DFT results

| Compound | Space group | System | Method | Remark | Result | measured |
|---|---|---|---|---|---|---|
| cubic Ga1 Pt7 | No. 225 | - | PET-OMat-S (machine-learned potential) | - | V/N 15.5 Å³ per atom | - |
| monoclinic Hf1 O8 Sn3 | No. 10 | -1.2% biaxial strain in the (001) plane | DFT-PBE | - | hole effective mass mh* harmonically averaged over directions 1.827 m_e; strain-induced change in total energy 2.826 meV/atom; avg. in-plane stress (+ = tension) -2.989 GPa | - |
| Hg3SeTe2 | P3m1 | on the lattice of Cd3SeTe2 | DFT-PBE | doubtful | GH 11.61 GPa; VRH-averaged elastic modulus E 31.81 GPa; C11 59.40 GPa; C12 34.31 GPa; C13 27.85 GPa; C33 67.09 GPa | - |
| rhombohedral Sb2 Se2 Te1 | No. 160 | -1% biaxial strain in the (0001) plane | PBE+D3(BJ) | - | lattice parameter a 4.067 Å; unit-cell edge length c 28.89 Å; theoretical density 6.369 g/cm3; average nearest-neighbor distance 2.900 Å; d_min(Se–first shell) 2.813 Å; largest Se–ligand distance in the first coordination shell 2.998 Å | unstrained Sb2 Se2 Te1 (R3m): a = 4.112, c = 29.495 Å (diffraction) |
| tetragonal Pb1 Si1 | No. 119 | - | SCAN | - | DOS near EF (about ±0.2 eV) 0.430 states/eV per atom; average vF 12.76 10⁵ m/s | - |
| trigonal Al1 As3 In2 | No. 156 | - | HSEsol | - | theoretical band gap 0.87 eV | - |
| copper monobromide-IV | - | +2.25% biaxial strain in the (001) plane, other dimensions held | PBE+D3(BJ) | doubtful: a control may not isolate what it is meant to, or may not be quite as described | lowest zone-center optical phonon frequency (negative if imaginary) 44.35 cm^-1; orientationally averaged electronic relative permittivity εr,∞ 5.316; polarization-averaged long-wavelength refractive index 2.306 | unstrained CuBr (F-43m): refractive index = 2.16 (at 535 nm); unstrained CuBr (zincblende, F-43m): electronic permittivity = 4.08 |
| GaSbTe3 | - | sheet | DFT (LDA) | - | DOS near EF (about ±0.2 eV) 0.361 states/eV per atom | - |
| tetragonal Al1 Ga1 N3 Sc1 | No. 107 | - | DFT-HSE06 | - | theoretical lowest direct bandgap 1.977 eV | - |
| rhombohedral O6 Pt1 Sr4 | No. 167 | +2% uniaxial strain along [1-100] | HSE06@PBE | - | theoretical lowest direct bandgap 3.942 eV | - |
| demicheleite-(Cl) (bismuth thiochloride) | - | -1.5% uniaxial strain along [010] | DFT (LDA) | - | theoretical lowest direct bandgap 1.810 eV | unstrained BiSCl (Pnma): band gap = 1.89 eV (experimental value quoted from Springer Materials) |
| delta-MoN | P63mc | -0.75% biaxial strain in the (0001) plane | DFT-PBE | - | lattice parameter a 5.703 Å; unit-cell edge length c 5.678 Å; theoretical density 9.131 g/cm3; average nearest-neighbor distance 2.143 Å; d_min(N–first shell) 2.126 Å; largest N–ligand distance in the first coordination shell 2.222 Å | unstrained MoN (hexagonal delta, P63mc): a = 5.742, c = 5.619 Å (powder XRD); unstrained MoN (hexagonal): density = 9.18 g/cm³ (theoretical density) |
| rocksalt germanium(II) selenide | - | at 3 GPa | MACE-MPA-0 (machine-learned potential) | - | V/N 21.7 Å³ per atom | GeSe (Pnma) at ambient pressure: volume = 22.57 Å³/atom (diffraction) |
| tetragonal ordered Ta0.5Nb0.5C | No. 123 | - | SevenNet-0 (machine-learned potential) | - | lowest zone-center optical phonon frequency (negative if imaginary) 86.62 cm^-1 | - |
| trigonal Se2 Ta1 Te2 W1 | No. 156 | - | r2SCAN+rVV10 | - | DOS near EF (about ±0.2 eV) 0.499 states/eV per atom | - |
| hexagonal Ag1 Ni1 Rh6 | No. 187 | - | DFT-PBEsol | - | V/N 13.6 Å³ per atom | - |